K2CdSiSe4 (space group I-4) (uniaxial ε_[110] = +1.5%, ε⊥ = 0) was studied in WC, where its computed electronic band gap equals 1.8 eV. Within DFT (r2SCAN), TiWAlC (space group P-6m2) (at 8 gigapascals) is found to have a computed electronic band gap of 0.0 eV. Within HSE06@PBE, GeSi2N4 (space group R3m) (at 7.5 GPa) is found to have a computed electronic band gap of 4.1 eV. Experimentally, Pr2O3 (P-3m1) has an optical gap of 3.9 eV (at an unstated temperature, on a single crystal). Within MS2, Pr2O3 (praseodymium(III) oxide) (space group P-3m1) (uniaxial ε_[0001] = +1%, ε⊥ = 0) is found to have a computed electronic band gap of 0.3 eV. Within RPBE+SOC, Cd2SeTe (space group R3m) (-2.4% biaxial strain parallel to (0001)) is found to have a computed electronic band gap of 0.0 eV. Pb4SSe3 (space group Pmm2) was studied in hybrid DFT (HSE06), where its computed electronic band gap equals 0.6 eV. An ultrathin sheet of MoWS4 (in-plane εxx = εyy = +6%) was studied in hybrid DFT (HSE06), where its computed electronic band gap equals 1.1 eV. ZrTa2Fe (space group P4/mmm) was studied in DFT-LDA, where its computed electronic band gap equals 0.0 eV. Experimentally, Al2CaS4 (Fddd) has an optical gap of 4.83 eV (at 13 K, by optical absorption, on a single crystal). Within DFT (PBEsol), Al2CaS4 (space group Fd-3m) is found to have a computed electronic band gap of 2.4 eV. Within DFT (PBE), Si2GeSn (space group Pmm2) (+3% biaxial strain in the (001) plane, other dimensions held) is found to have a computed electronic band gap of 0.0 eV. Within HSE06@PBE, Cs2ZrWCl6 (space group P-3m1) is found to have a computed electronic band gap of 0.9 eV. YInGa4N6 (space group Cm) (+3.6% biaxial strain in (010), no Poisson relaxation) was studied in HSE06@PBE, where its computed electronic band gap equals 2.0 eV. GeSi2O6 (space group C222) (+1.6% biaxial strain in the (010) plane) was studied in MS2, where its computed electronic band gap equals 4.7 eV. WSiO4 (space group P-421m) was studied in HSE06@PBE, where its computed electronic band gap equals 1.0 eV. Ta3WO8 (space group P2/m) was studied in DFT (r2SCAN), where its computed electronic band gap equals 0.0 eV. Within hybrid DFT (HSE06), Ca2ZrTiO6 (space group P4/mmm) is found to have a computed electronic band gap of 3.1 eV. Within HSE06+D3(BJ), MgSn5O6 (space group Cm) (ε_[010] = +0.8%, uniaxial) is found to have a computed electronic band gap of 1.9 eV. In the lab, Mo2Se3Te (alloy, P63/mmc) shows an optical gap of 1.42 eV (1 layer, photoluminescence peak). Within PBE+D3(BJ), Mo2Se3Te (space group P3m1) (ε_[11-20] = -1%, uniaxial) is found to have a computed electronic band gap of 0.6 eV. Ca2CdSnCl8 (space group P4mm) (at 1.5 GPa) was studied in PBE0@PBE, where its computed electronic band gap equals 3.6 eV. tetragonal perovskite lead titanate was studied in GW (G0W0@PBE), where its computed electronic band gap equals 3.5 eV. When Si3N4 (amorphous) at ambient pressure is measured, the band gap is 5.0 eV (approximate value). Within PBE0@PBE, willemite-II silicon nitride (space group I-43d) (at 4 gigapascals) is found to have a computed electronic band gap of 6.3 eV. ScAlN2 (space group P4/mmm) was studied in GW (G0W0@PBE), where its computed electronic band gap equals 1.7 eV. La2FeVO6 (space group P4/mmm) was studied in DFT (PBEsol), where its computed electronic band gap equals 0.0 eV. Within PBE0, BaCaHfZrO6 (space group Pmmm) (cell parameters taken from BaPbHfZrO6) is found to have a computed electronic band gap of 5.7 eV. Experiment gives unstrained SrTiO3 (perovskite, Pm-3m) a band gap of 3.3 eV. tausonite (strontium titanate) (-1.5% biaxial strain parallel to (111)) was studied in DFT (PBEsol), where its computed electronic band gap equals 1.8 eV. Na3Li3CdBr8 (space group C2/m) (-1.5% biaxial strain in the (100) plane) was studied in DFT (PBEsol), where its computed electronic band gap equals 3.3 eV. Measurements on NbSi2 (phase not stated) find a band gap of 0 eV (metallic, no gap). Within rSCAN, C11b NbSi2 (space group I4/mmm) is found to have a computed electronic band gap of 0.0 eV. ZnCdGaAl3O8 (space group R3m) was studied in HSE06@PBE, where its computed electronic band gap equals 4.6 eV. Te2MoO9 (space group P-3m1) (at 15 gigapascals) was studied in DFT (r2SCAN), where its computed electronic band gap equals 1.6 eV. Pb2MgS2Se (space group P-3m1) (cell parameters taken from Pb2CdS2Se) was studied in DFT (PBE), where its computed electronic band gap equals 0.5 eV. KNaZn2F6 (space group Fm-3m) (at 9 gigapascals) was studied in mBJ, where its computed electronic band gap equals 6.8 eV. Within DFT (PBE), Be5Fe2Al4 (space group C2/m) (+1.2% biaxial strain parallel to (001)) is found to have a computed electronic band gap of 0.0 eV.